Ca2CrSbO6 [P21/c] by r²SCAN+U -> dν/dP of the highest-wavenumber mode 5.9 cm-1/GPa, mode Grüneisen parameter of the highest-frequency phonon 1.40, minimum mode Grüneisen parameter for frequencies at or above 50 cm-1 0.66, modulus of volume elasticity 177 GPa
CaAu2F12 [P-4m2] by r²SCAN+rVV10 -> dν/dP of the highest-wavenumber mode 7.3 cm-1/GPa, mode Grüneisen parameter of the highest-frequency phonon 0.20, minimum mode Grüneisen parameter for frequencies at or above 50 cm-1 -0.7, modulus of volume elasticity 18 GPa
La3MgBi5 [P63/mcm] by r²SCAN+rVV10 -> dν/dP of the highest-wavenumber mode 7.4 cm-1/GPa, mode Grüneisen parameter of the highest-frequency phonon 1.77, minimum mode Grüneisen parameter for frequencies at or above 50 cm-1 1.0, modulus of volume elasticity 56 GPa
LaIn2 [Imma] by DFT (r2SCAN) -> dν/dP of the highest-wavenumber mode 4.4 cm-1/GPa, mode Grüneisen parameter of the highest-frequency phonon 1.60, minimum mode Grüneisen parameter for frequencies at or above 50 cm-1 1.3, modulus of volume elasticity 57 GPa
schafarzikite-type NiSb2O4 by r²SCAN+U -> dν/dP of the highest-wavenumber mode 6.3 cm-1/GPa, mode Grüneisen parameter of the highest-frequency phonon 0.55, minimum mode Grüneisen parameter for frequencies at or above 50 cm-1 -3.4, modulus of volume elasticity 64 GPa
Ti3Cu4 [I4/mmm] by DFT (r2SCAN) -> dν/dP of the highest-wavenumber mode 3.2 cm-1/GPa, mode Grüneisen parameter of the highest-frequency phonon 1.46, minimum mode Grüneisen parameter for frequencies at or above 50 cm-1 1.2, modulus of volume elasticity 148 GPa
pseudowollastonite-type strontium metasilicate by DFT (r2SCAN) -> dν/dP of the highest-wavenumber mode 7.2 cm-1/GPa, mode Grüneisen parameter of the highest-frequency phonon 0.49, minimum mode Grüneisen parameter for frequencies at or above 50 cm-1 -0.06, modulus of volume elasticity 78 GPa; vs experimental value: SrSiO3 (Pm-3m): bulk modulus = 211 GPa (diamond-anvil cell P-V data)
PdGe2 [Fm-3m] by DFT (r2SCAN) -> dν/dP of the highest-wavenumber mode 3.6 cm-1/GPa, mode Grüneisen parameter of the highest-frequency phonon 2.37, minimum mode Grüneisen parameter for frequencies at or above 50 cm-1 2.37, modulus of volume elasticity 111 GPa
WNiP2 [P63/mmc] by DFT (r2SCAN) -> dν/dP of the highest-wavenumber mode 3.0 cm-1/GPa, mode Grüneisen parameter of the highest-frequency phonon 1.57, minimum mode Grüneisen parameter for frequencies at or above 50 cm-1 1.41, modulus of volume elasticity 204 GPa
Ge2TeSe [Pm] by r²SCAN+rVV10 -> dν/dP of the highest-wavenumber mode -5.2 cm-1/GPa, mode Grüneisen parameter of the highest-frequency phonon -1.01, minimum mode Grüneisen parameter for frequencies at or above 50 cm-1 -1.9, modulus of volume elasticity 35 GPa; vs experimental value: Ge2TeSe (alloy, R3m): bulk modulus = 43 GPa (synchrotron powder XRD in a diamond anvil cell)
ZnAlPS [R3m] by DFT (r2SCAN) -> dν/dP of the highest-wavenumber mode 6.9 cm-1/GPa, mode Grüneisen parameter of the highest-frequency phonon 1.25, minimum mode Grüneisen parameter for frequencies at or above 50 cm-1 -0.9, modulus of volume elasticity 83 GPa
MgZn7O8 [P3m1] by DFT (r2SCAN) -> dν/dP of the highest-wavenumber mode 5.5 cm-1/GPa, mode Grüneisen parameter of the highest-frequency phonon 1.46, minimum mode Grüneisen parameter for frequencies at or above 50 cm-1 -1.9, modulus of volume elasticity 147 GPa
CaNi(SO4)2 [C2/m] by r²SCAN+U -> dν/dP of the highest-wavenumber mode 4.3 cm-1/GPa, mode Grüneisen parameter of the highest-frequency phonon 0.22, minimum mode Grüneisen parameter for frequencies at or above 50 cm-1 0.11, modulus of volume elasticity 64 GPa
CaAgTeF [P4/nmm] by DFT (r2SCAN) -> dν/dP of the highest-wavenumber mode 5.6 cm-1/GPa, mode Grüneisen parameter of the highest-frequency phonon 1.16, minimum mode Grüneisen parameter for frequencies at or above 50 cm-1 0.91, modulus of volume elasticity 58 GPa
AgIn3As2Se2 [P-4m2] by r²SCAN+rVV10 -> dν/dP of the highest-wavenumber mode 4.5 cm-1/GPa, mode Grüneisen parameter of the highest-frequency phonon 1.12, minimum mode Grüneisen parameter for frequencies at or above 50 cm-1 -1.6, modulus of volume elasticity 57 GPa
LuY7O12 [I212121] by DFT (r2SCAN) -> dν/dP of the highest-wavenumber mode 5.2 cm-1/GPa, mode Grüneisen parameter of the highest-frequency phonon 1.33, minimum mode Grüneisen parameter for frequencies at or above 50 cm-1 -0.4, modulus of volume elasticity 151 GPa
TiVN2 [P4/mmm] by DFT (r2SCAN) -> dν/dP of the highest-wavenumber mode 2.8 cm-1/GPa, mode Grüneisen parameter of the highest-frequency phonon 1.37, minimum mode Grüneisen parameter for frequencies at or above 50 cm-1 0.8, modulus of volume elasticity 283 GPa
LaGaBi2 [P6/mmm] by r²SCAN+rVV10 -> dν/dP of the highest-wavenumber mode 6.2 cm-1/GPa, mode Grüneisen parameter of the highest-frequency phonon 1.44, minimum mode Grüneisen parameter for frequencies at or above 50 cm-1 1.0, modulus of volume elasticity 59 GPa
BaNi2Al9 [P6/mmm] by DFT (r2SCAN) -> dν/dP of the highest-wavenumber mode 8.1 cm-1/GPa, mode Grüneisen parameter of the highest-frequency phonon 1.55, minimum mode Grüneisen parameter for frequencies at or above 50 cm-1 0.84, modulus of volume elasticity 86 GPa
In4SbAs3 [P-43m] by r²SCAN+rVV10 -> dν/dP of the highest-wavenumber mode 6.2 cm-1/GPa, mode Grüneisen parameter of the highest-frequency phonon 1.66, minimum mode Grüneisen parameter for frequencies at or above 50 cm-1 0.97, modulus of volume elasticity 56 GPa
BaCu4As2 [R-3m] by DFT (r2SCAN) -> dν/dP of the highest-wavenumber mode 2.3 cm-1/GPa, mode Grüneisen parameter of the highest-frequency phonon 0.95, minimum mode Grüneisen parameter for frequencies at or above 50 cm-1 0.95, modulus of volume elasticity 83 GPa
Ruddlesden-Popper Ca4Ti3O10 by DFT (r2SCAN) -> dν/dP of the highest-wavenumber mode 6.1 cm-1/GPa, mode Grüneisen parameter of the highest-frequency phonon 1.25, modulus of volume elasticity 165 GPa
Nb4Co2C [Fd-3m] by DFT (r2SCAN) -> dν/dP of the highest-wavenumber mode 4.0 cm-1/GPa, mode Grüneisen parameter of the highest-frequency phonon 1.33, minimum mode Grüneisen parameter for frequencies at or above 50 cm-1 -0.3, modulus of volume elasticity 216 GPa
CuAl2-type Ta2Ni [I4/mcm] by DFT (r2SCAN) -> dν/dP of the highest-wavenumber mode 2.5 cm-1/GPa, mode Grüneisen parameter of the highest-frequency phonon 1.65, minimum mode Grüneisen parameter for frequencies at or above 50 cm-1 1.0, modulus of volume elasticity 231 GPa
Fe2TeO6 [P42/mnm] by r²SCAN+U -> dν/dP of the highest-wavenumber mode 5.5 cm-1/GPa, mode Grüneisen parameter of the highest-frequency phonon 1.44, minimum mode Grüneisen parameter for frequencies at or above 50 cm-1 -5.1, modulus of volume elasticity 201 GPa
La4N2Te2S [C2/m] by r²SCAN+rVV10 -> dν/dP of the highest-wavenumber mode 2.7 cm-1/GPa, mode Grüneisen parameter of the highest-frequency phonon 0.28, minimum mode Grüneisen parameter for frequencies at or above 50 cm-1 0.11, modulus of volume elasticity 57 GPa
CdZnGe2As4 [I-4] by DFT (r2SCAN) -> dν/dP of the highest-wavenumber mode 6.0 cm-1/GPa, mode Grüneisen parameter of the highest-frequency phonon 1.48, minimum mode Grüneisen parameter for frequencies at or above 50 cm-1 -1.5, modulus of volume elasticity 65 GPa
Ba2WO5 [Pnma] by DFT (r2SCAN) -> dν/dP of the highest-wavenumber mode 4.8 cm-1/GPa, mode Grüneisen parameter of the highest-frequency phonon 0.50, minimum mode Grüneisen parameter for frequencies at or above 50 cm-1 0.04, modulus of volume elasticity 89 GPa
scheelite calcium tungstate by DFT (r2SCAN) -> dν/dP of the highest-wavenumber mode 2.6 cm-1/GPa, mode Grüneisen parameter of the highest-frequency phonon 0.24, minimum mode Grüneisen parameter for frequencies at or above 50 cm-1 -0.3, modulus of volume elasticity 84 GPa; vs experimental value: bulk modulus = 78 GPa
Cu2AlBSe4 [I-4] by DFT (r2SCAN) -> dν/dP of the highest-wavenumber mode 8.6 cm-1/GPa, mode Grüneisen parameter of the highest-frequency phonon 1.32, minimum mode Grüneisen parameter for frequencies at or above 50 cm-1 -0.4, modulus of volume elasticity 83 GPa
Ba3In2O5F2 [I4/mmm] by DFT (r2SCAN) -> dν/dP of the highest-wavenumber mode 8.6 cm-1/GPa, mode Grüneisen parameter of the highest-frequency phonon 1.21, minimum mode Grüneisen parameter for frequencies at or above 50 cm-1 0.2, modulus of volume elasticity 96 GPa
TmRhIn [P-62m] by DFT (r2SCAN) -> dν/dP of the highest-wavenumber mode 3.1 cm-1/GPa, mode Grüneisen parameter of the highest-frequency phonon 1.79, minimum mode Grüneisen parameter for frequencies at or above 50 cm-1 0.3, modulus of volume elasticity 109 GPa